Calculated properties

HfPd15Pb4 (P4/mmm)
functional: r²SCAN
modulus of rigidity: 57 GPa
Young's modulus E: 152 GPa

Sc2NiS (Cmcm), (010) surface, no spin
functional: r2SCAN+rVV10
work function Φ: 3.4 eV

BaCdS2 (Pnma)
functional: r²SCAN
lattice contribution to the thermal conductivity along a at 300 K (Boltzmann transport, r2SCAN functional): 0.92 W/(m·K)
lattice contribution to the thermal conductivity along b at 300 K (Boltzmann transport, r2SCAN meta-GGA): 1.65 W/(m·K)
c-axis κ_lat at 300 K from first-principles Boltzmann transport (r²SCAN): 1.02 W/(m·K)
phonon mean-free-path at a normalised accumulated thermal conductivity of 0.5 at 300 K (Peierls–Boltzmann equation, r²SCAN): 9.2 nm
mean κ_lat at 300 K with no phonon–isotope scattering (r2SCAN phonon BTE): 1.20 W/(m·K)
four-phonon (4ph) share of scattering among the phonons responsible for heat transport at 300 K from the Peierls–Boltzmann equation in r2SCAN: 9.6 %

Th2Tl (I4/mcm)
functional: r²SCAN
modulus of rigidity: 28 GPa
Young's modulus E: 74 GPa

CaCuAs (P63/mmc)
functional: r²SCAN
theoretical minimum vertical gap between the valence and conduction bands: 0.91 eV

chalcopyrite copper aluminum diselenide
functional: r2SCAN+rVV10
B_0: 75 GPa
experimental value: bulk modulus = 84 GPa (chalcopyrite)

Ni2GaO4 (Fd-3m)
functional: r2SCAN, at 300 K with vibrations
mean atomic volume at T = 300 K (r²SCAN, lattice vibrations included): 9.90 Å3/atom

gamma-magnesium orthosilicate
functional: HSE
theoretical minimum vertical gap between the valence and conduction bands: 7.00 eV
experimental value: Mg2SiO4 (forsterite, Pnma): band gap = 7.8 eV

Sc3GaN (Pm-3m)
functional: phonons alone in r2SCAN, at 300 K
electron mean free path λ at 300 K (r2SCAN, with any SOC correction): 9.1 nm
resistivity due to electron-phonon scattering at 300 K: 22.03 micro-ohm cm

In2AsP (I-42d), temperature: 600, carriers: holes, doping: 19
functional: AMSET, without screening, in r2SCAN with spin-orbit coupling
hole mobility at 600 K (AMSET): 60 cm²/Vs
S (AMSET, p = 10¹⁹ cm⁻³, T = 600 K): 393 uV/K
AMSET-calculated p-type power factor maximized over carrier concentration at 600 K: 35.6 μW/(cm K²)

KNb6Se8 (P-6)
functional: r²SCAN
modulus of rigidity: 51 GPa
Young's modulus E: 127 GPa

Y4TeSe3 (P63/mmc)
functional: r²SCAN
B_0: 78 GPa

TlPb2Se3 (P-3m1)
functional: r2SCAN+rVV10
magnetic moment per atom: 0.0 μB per atom

SrCuMg14O16 (Pmmm)
functional: r2SCAN+U
volume: 10 Å3/atom

Mg2Al2Se5 (P-3m1)
functional: r2SCAN+rVV10
lattice contribution to the thermal conductivity along a at 300 K (Boltzmann transport, r2SCAN functional): 8.38 W/(m·K)
lattice contribution to the thermal conductivity along b at 300 K (Boltzmann transport, r2SCAN meta-GGA): 8.38 W/(m·K)
c-axis κ_lat at 300 K from first-principles Boltzmann transport (r²SCAN): 1.07 W/(m·K)
phonon mean-free-path at a normalised accumulated thermal conductivity of 0.5 at 300 K (Peierls–Boltzmann equation, r²SCAN): 28.7 nm
mean κ_lat at 300 K with no phonon–isotope scattering (r2SCAN phonon BTE): 6.17 W/(m·K)
four-phonon (4ph) share of scattering among the phonons responsible for heat transport at 300 K from the Peierls–Boltzmann equation in r2SCAN: 7.5 %

monoclinic CuMnO2, temperature: 300
functional: HSE
remark: without scattering by spins
maximum directional lattice thermal conductivity κ_lat at T = 300 K (BTE with HSE06 force constants): 33.05 W/(m·K)
isotopically pure mean κ_L at 300 K (HSE06, BTE): 25.08 W/(m·K)
lattice thermal conductivity κ_a at 300 K (Boltzmann transport, HSE06 hybrid functional): 9.78 W/(m·K)
κ_L along b at 300 K (BTE, HSE06): 33.05 W/(m·K)
HSE06 κ_ph(300 K) along the crystallographic c axis from the Peierls–Boltzmann equation: 30.92 W/(m·K)

KTlGeS3 (C2/m)
functional: G0W0 with spin-orbit coupling
theoretical band gap E_g: 3.1 eV

Bi4GeS7 (P-3m1)
functional: r2SCAN with the gap of HSE06, with independent particles
film extinction coefficient at 193 nm: 1.88
film refractive index at 193 nm: 0.93

Hg4SeS3 (P-43m)
functional: r2SCAN+rVV10
mass density: 7.68 g/cm3
E_compound − E_competing phases: 42 meV per atom
cohesive energy (E_coh): 2.07 eV atom⁻¹
DOS(E_F): 0.00 per eV per atom

LiInF4 (Pbcn)
functional: HSE
volume: 12 Å3/atom
experimental value: volume = 11.54 Å³/atom (diffraction)

Nd3Pd6Sb5 (Pmmn)
functional: r²SCAN
mass density: 9.13 g/cm3
E_compound − E_competing phases: -5 meV per atom
DOS(E_F): 0.42 per eV per atom

Al2BiSb (I-42d)
functional: AMSET without the carriers' screening of phonons (r2SCAN's bands fitted to HSE06's, with spin-orbit coupling)
S (AMSET, p = 10¹⁹ cm⁻³, T = 600 K): 330 uV/K
intrinsic hole–polar-phonon scattering rate at 600 K: 18.0 per ps

NeP2 (P-3m1)
functional: HSE
theoretical band gap E_g: 2.6 eV

Sr2PtGa (R3m)
functional: the bands' velocities (r2SCAN, with PBEsol's spin-orbit correction)
unscreened plasma frequency (r2SCAN, spin-orbit corrected where applicable): 4.14 eV